HSE06 hybrid DFT predicts that monoclinic Hg2MgS6Zn3 [Cm, no. 8] has a volumetric mass density of 5.043 g/cm³, an average nearest-neighbor distance ⟨d_NN⟩ of 2.400 angstrom, a unit-cell edge length a of 19.71 angstrom, a b-axis length of 3.973 angstrom, a lattice parameter c of 6.892 angstrom and a lattice parameter β (conventional cell) of 96.72 °.
r²SCAN+rVV10+SOC predicts that triclinic AsB4GaP3Sb [P1, no. 1] has an energy relative to the composition-weighted average of GaB4P4Sb and GaB4As4Sb in their I-4 forms of 1.782 meV atom⁻¹.
rVV10 gives rhombohedral As3S6Sc [R3m, no. 160] a hole effective mass (harmonic mean over directions) of 0.835 m₀.
MACE-MPA-0 (machine-learned potential) predicts that tetragonal Cs2F5Zn [P4/mmm, no. 123] (+2% (001) biaxial strain, out-of-plane dimension fixed) has a wavenumber of the lowest-lying optical phonon at the Brillouin zone centre (negative if imaginary) of -64.87 cm^-1.
rev-vdW-DF2 gives TiPtS2Se2 [P-3m1] (at 6 GPa) (remark: without LO-TO splitting) a highest-frequency Γ mode without LO–TO splitting of 362 cm^-1.
HSE06 hybrid DFT predicts that Cu [Fm-3m] has a N(E) within ~0.2 eV of E_F of 0.224 states/eV per atom and an avg. Fermi velocity v_F of 14.52 10⁵ m/s.
LAK gives zinc-blende aluminum arsenide (+3% strain applied along the [110] axis) an E(ε) − E(0) of 7.761 meV atom⁻¹ and a stress along the uniaxial loading direction (positive for tension) of 3.481 GPa.
PET-OMAD-S+D3(BJ) (machine-learned potential) gives tetragonal HgNa2O2 [I4/mmm, no. 139] (-1.5% strain applied along the [100] axis) a volume per atom of 14.5 Å3/atom. Measurements on unstrained HgNa2O2 (I4/mmm) find a volume of 15.58 Å³/atom (diffraction).
GFN1-xTB (tight binding) predicts that orthorhombic ordered Ga0.25Al0.75P0.75Sb0.25 [Pmm2, no. 25] has a wavenumber of the lowest-lying optical phonon at the Brillouin zone centre (negative if imaginary) of 29.23 cm^-1.
SevenNet-l3i5 (machine-learned potential) predicts that tetragonal FeMgPt2 [P4/mmm, no. 123] (+1% (001) biaxial strain, out-of-plane dimension fixed) (remark: doubtful: it relaxed to a cell whose proportions differ from the given one's by over 8%) has an E(ε) − E(0) of 3.774 meV atom⁻¹ and an average in-plane stress (tensile positive) of 4.077 GPa.
HSE06+D3(BJ) predicts that Hf3S4Te2 [P3m1] has a theoretical bandgap energy of 0.00 eV.
HSE06+D3 gives MgGeO3 [P21/m] (+3.6% biaxial strain in the (001) plane) a longest center-to-vertex distance in the O coordination polyhedron of 1.797 angstrom and a lattice strain perpendicular to the (001) planes of -3.264 %.
r2SCAN meta-GGA gives monoclinic C4Si2TiV [Pm, no. 6] a volume per atom of 11.3 Å3/atom.
r²SCAN+D3(BJ) predicts that V3S5Se [P3m1] has a wavenumber of the lowest-lying optical phonon at the Brillouin zone centre (negative if imaginary) of 28.38 cm^-1.
PET-OMat-S (machine-learned potential) gives monoclinic In2STe2 [Cc, no. 9] a formation energy of -0.39 eV atom⁻¹.
HSE06 hybrid DFT gives tetragonal HfPd2Si4V [P4/mmm, no. 123] a volume per atom of 14.3 Å3/atom.